Measurements on AlN (Fm-3m) find a = 4.043 Å (rock salt (B1)). Measurements on AlN (point group 6mm, P63mc) find a density of 3.26 g/cm³. When rocksalt AlN is calculated with GGA-PBE, the density is 4.015 g/cm^3, the average nearest-neighbor distance is 2.039 Å, the a-axis length is 4.078 Å and the mean distance between the aluminum site and the 6 closest atoms is 2.039 Å.
Experiment gives AuSn (P63/mmc) a formation enthalpy of -30.5 kJ/mol (at 273 K, by metal solution calorimetry). When AuSn (Pm-3m) is calculated with r2SCAN meta-GGA, the ΔHf is 0.07 eV per atom.
When MoReS2Se2 (P-6m2) is calculated with r2SCAN+D3(BJ), the cell volume per atom is 18.7 Å3/atom.
We ran revTPSS on Nb3VO8 (Cmmm) and found that its N(E) within ~0.4 eV of EF is 0.430 states/eV per atom, its spin polarization around the Fermi energy is 32.81 % and its largest on-site spin moment is 1.996 μ_B.
We ran HSEsol on a 2D slab of ZrSnS4 and found that its ionisation energy is 7.26 eV.
When Hf2Si2CGe3 (Amm2) is calculated with PET-OMat-S (machine-learned potential), the ΔHf is 0.21 eV per atom.
When ZrCo6Ge3Si3 (P-6m2) (pressurized to 3 GPa) is calculated with r2SCAN meta-GGA, the ΔV/V is -1.451 %.
We ran GFN1-xTB (tight binding) on WHfMo2S8 (P-6m2) (remark: doubtful: it relaxed to a cell whose proportions differ from the given one's by over 8%) and found that its cell volume per atom is 18.4 Å3/atom.
When ordered MgIn0.5Al1.5O4 (Cm) (-1.6% (100) biaxial strain) is calculated with GGA-PBEsol, the orientationally averaged effective hole mass (harmonic average) is 3.849 mₑ, the E_strained − E_unstrained is 6.234 meV per atom and the direction-averaged in-plane stress σip (positive for tension) is -5.889 GPa.
When LiInCl2 (R-3m) (pressurized to 9 GPa) is calculated with GGA-PBE, the calculated lowest direct band-gap energy E_dir is 1.682 eV.
When ordered In0.5Ga0.5Sb (P3m1) ([11-20], [1-100] shear strain component = +1.5%) is calculated with GGA-PBEsol (remark: without LO-TO splitting), the highest Γ-point phonon frequency is 203 cm⁻¹.
When PbAl2ZrO6 (R32) is calculated with GGA-PBE, the cell volume per atom is 10.8 Å3/atom.
When ordered Mg0.5Zn0.5Se (P3m1) (-1% strain applied along the [1-100] axis) is calculated with MACE-MPA-0 (machine-learned potential) (remark: without LO-TO splitting), the highest Γ-point phonon frequency is 274 cm⁻¹.
When a 2D slab of ordered MoSe0.5Te1.5 is calculated with GGA-PBEsol, the ΔHf is -0.36 eV per atom.
When Pb2Zn5S6Se (R3m) is calculated with SevenNet-l3i5 (machine-learned potential), the cell volume per atom is 24.1 Å3/atom.
In experiments on Tl2As2SnS6 (P-3), the band gap is 1.68 eV (powder, diffuse reflectance). We ran optB88-vdW on erniggliite (Tl2As2SnS6) and found that its calculated lowest direct band-gap energy E_dir is 0.951 eV.